Crystal & Space group & System & Method & Remark & Result & observed \\
\hline
rhombohedral Ag$_{3}$PS$_{3}$ & R3c, no. 161 & - & MS2 & - & hole effective mass (harmonic mean over directions) 0.600 m_0 & - \\
monoclinic TaNb$_{3}$C$_{4}$ & C2/m, no. 12 & - & r2SCAN meta-GGA & - & theoretical density 9.389 g/cm3; average nearest-neighbor distance ⟨d$_{NN}$⟩ 2.231 Å; lattice constant a 10.50 Å; unit-cell edge length b 3.165 Å; unit-cell edge length c 5.486 Å; β angle of the conventional unit cell 100.0 degrees & - \\
Ta2CSi & R-3m & - & PET-MAD-S 1.6 (machine-learned potential) & - & isotropic shear modulus μ (Hill approximation) 81.54 GPa; Young's modulus (Voigt–Reuss–Hill average) 216.2 GPa; elastic tensor component C$_{11}$ 291.5 GPa; elastic tensor component C$_{12}$ 133.1 GPa; elastic tensor component C$_{13}$ 169.1 GPa; elastic tensor component C$_{33}$ 355.4 GPa & - \\
InSb (indium(III) antimonide) & - & +2% uniaxial strain parallel to [001] & PET-OMat-S (machine-learned potential) & - & volume 37 Å^3/atom & unstrained InSb (F-43m): volume = 33.98 Å³/atom (diffraction) \\
InS (indium(II) sulfide) & - & ultrathin sheet & PET-OMat-S (machine-learned potential) & without LO-TO splitting & maximum zone-center phonon frequency (no LO-TO splitting) 274 cm⁻¹ & - \\
TaWSe2Te2 & P-6m2 & at 2 GPa & rev-vdW-DF2 & - & ΔV/V$_{0}$ -4.434 % & - \\
FeCo2Ni & P4mm & - & SevenNet-0 (machine-learned potential) & without LO-TO splitting & maximum zone-center phonon frequency (no LO-TO splitting) 285 cm⁻¹ & - \\
trigonal In$_{4}$AlBN$_{6}$ & P3m1, no. 156 & - & r2SCAN meta-GGA & - & formation enthalpy -0.2 eV atom⁻¹ & - \\
cubic Li$_{2}$Sn & Fm$\bar{3}$m, no. 225 & - & GGA-PBEsol & - & volume 23 Å^3/atom & - \\
orthorhombic AuSn$_{2}$Bi$_{2}$ & C222, no. 21 & - & r2SCAN meta-GGA & - & theoretical density 10.12 g/cm3; average nearest-neighbor distance ⟨d$_{NN}$⟩ 2.953 Å; lattice constant a 6.596 Å; unit-cell edge length b 12.61 Å; unit-cell edge length c 6.728 Å; mean bond length between the Bi site and its 4 nearest neighbours 3.091 Å & - \\
IrPd2Ni5Si8 & Pm & +0.75% uniaxial strain along [100] & GGA-PBE & - & maximum first-shell bond length around iridium 2.904 Å; mean strain normal to the load axis -0.277 % & - \\
ScYAlN3 & Imm2 & - & GGA-PBE & doubtful & electron band mass 0.30 m_0 & - \\
tetragonal Ti$_{2}$NbN$_{3}$ & I4/mmm, no. 139 & +2.4% (001) biaxial strain, out-of-plane dimension fixed & GGA-PBEsol & - & DOS near E$_{F}$ (about ±0.2 eV) 0.453 states/eV per atom; total energy per atom referenced to zero strain 25.40 meV per atom; half-trace of the in-plane stress tensor (compression negative) 16.41 GPa & - \\
Cr4S3OBr4 & - & sheet, +0.5% biaxial strain in its plane & PBE+U & doubtful & valence band maximum below the vacuum level 6.4 eV & - \\
hexagonal ZrSiC$_{2}$ & P6$_{3}$mc, no. 186 & +2.4% (0001) biaxial strain, out-of-plane dimension fixed & HSEsol & - & theoretical E$_{g}$ 1.6 eV & - \\
orthorhombic BaSi (barium monosilicide) & Cmcm, no. 63 & - & r2SCAN meta-GGA & - & volume 32 Å^3/atom & volume = 30.97 Å³/atom (diffraction) \\